## 1T-VTe₂
optPBE-vdW results
net spin moment: 0.29 μB per atom

## rhombohedral Cd₃CoMg₂ in R3̄m, No. 166
DFT (r2SCAN) results
net spin moment: 0.27 μB per atom

## MnFeW2P4 in P-6m2, 2 + 2 superlattice
WC results
net spin moment: 0.22 μB per atom

## orthorhombic CoFeMn in Cmme, No. 67, 2 + 2 superlattice
SCAN results
net spin moment: 1.97 μB per atom

## L12 Ni₃Mn
DFT (LDA) results
net spin moment: 0.97 μB per atom
experiment: saturation moment per atom 1.02 μB (Cu3Au type (L1_2))

## FeCo4 in I4/m
TASK results
net spin moment: 2.01 μB per atom
experiment: Fe0.2Co0.8 (alloy): saturation moment per atom 1.95 μB

## Mn2CoSn in F-43m
DFT (r2SCAN) results
net spin moment: 2.05 μB per atom
experiment: saturation moment per atom 0.745 μB (polycrystal, 5 K, SQUID)

## Pd4CoNi in P4/nmm
DFT (LDA) results
net spin moment: 0.67 μB per atom

## MnCrS4 in P-6m2, 1 + 1 superlattice
HLE17 results
net spin moment: 0.83 μB per atom

## AlB2-type CrB₂
DFT (LDA) results
net spin moment: 0.00 μB per atom

## cubic Fe₃Si in Pm3̄n, No. 223
DFT-PBEsol results
net spin moment: 1.49 μB per atom
experiment: Fe3Si (Fm-3m): saturation moment per atom 1.2 μB (saturation magnetization)

## monoclinic Bi₂CuFe₃Sb₂Te₄ in Pm, No. 6, 1 + 1 superlattice
HISS results
remark: not the ground state
net spin moment: 0.74 μB per atom

## BaSrFeRuO6 in F-43m, 1 + 1 superlattice
LAK results
remark: not the ground state
net spin moment: 0.80 μB per atom

## tetragonal Al₄CoFe₃ in P4/mmm, No. 123
WC results
net spin moment: 0.22 μB per atom

## LaPrS2Cl2 in P4mm, 1 + 1 superlattice
LDA+U+SOC results
net spin moment: 0.32 μB per atom

## tetragonal VDyO₄ in I4₁/amd, No. 141
PBEsol+U results
net spin moment: 0.83 μB per atom

## MnSeTe, free-standing 2D crystal, two layers, parallel, Se over Te
DFT (LDA) results
net spin moment: 0.93 μB per atom

## tetragonal Ni₄Pt in I4/m, No. 87
TPSS results
net spin moment: 0.59 μB per atom

## hexagonal Rh₃Ir₃Pu₂B₄ in P6/mmm, No. 191, 2 + 2 superlattice
DFT-PBEsol results
remark: doubtful: differences from other cells or methods may come from unequal k-meshes, smearings or other settings
net spin moment: 0.87 μB per atom

## Fe2In in P-3m1
PBEsol+SOC results
net spin moment: 1.55 μB per atom

## monoclinic Pd₃Ni₃Co₂Fe₂ in Pc, No. 7, 2 + 2 superlattice
DFT-PBEsol results
net spin moment: 1.19 μB per atom

## monoclinic WVO₄ in P2₁/m, No. 11, 4 + 4 superlattice
DFT (r2SCAN) results
net spin moment: 0.24 μB per atom

## orthorhombic Ga₂AuFe in Pmma, No. 51
HISS results
remark: doubtful: the run may have ended in a false, metastable or unconverged electronic or spin state
net spin moment: 0.51 μB per atom

## tetragonal Sn₂Fe₂La in I4/mmm, No. 139
DFT-PBEsol results
net spin moment: 0.99 μB per atom

## tetragonal Ga₂Ni₄FeMn in P4/mmm, No. 123
DFT (r2SCAN) results
net spin moment: 1.11 μB per atom

## PtPdCo3 in Imm2
hybrid DFT (HSE06) results
net spin moment: 1.27 μB per atom

## cubic Co₄ZrMg in F4̄3m, No. 216
DFT-PBEsol results
net spin moment: 0.50 μB per atom

## hexagonal IrFeRh₆ in P6̄m2, No. 187, 1 + 1 superlattice
WC results
net spin moment: 0.52 μB per atom

## tetragonal GaCoFeMn in I4̄m2, No. 119, 3 + 3 superlattice
DFT (r2SCAN) results
net spin moment: 1.86 μB per atom
experiment: GaCoFeMn (F-43m): saturation moment per atom 0.8025 μB (5 K, SQUID magnetometry)

## tetragonal NiPt₄Fe₃ in I4/mmm, No. 139
HSE12 results
remark: doubtful: the cells may be in different spin or electronic states, so their differences needn't come from the stated change
net spin moment: 1.61 μB per atom

## hexagonal SnGaPu in P6/mmm, No. 191, 1 + 1 superlattice
DFT-PBEsol results
net spin moment: 1.86 μB per atom

## ZnCoPd6 in P-3m1, 2 + 2 superlattice
hybrid DFT (HSE06) results
net spin moment: 0.44 μB per atom